| Formula | Symmetry | experimental value | Functional | Volume [Å³/atom] |
|---|---|---|---|---|
| La₃CuGeSe₇ | P6₃, no. 173 | volume = 25.46 Å³/atom (diffraction) | DFT-LDA | 24.1 |
| ZrSnS₃ | Pnma, no. 62 | volume = 23.63 Å³/atom (295 K, diffraction) | PBE0 | 25.3 |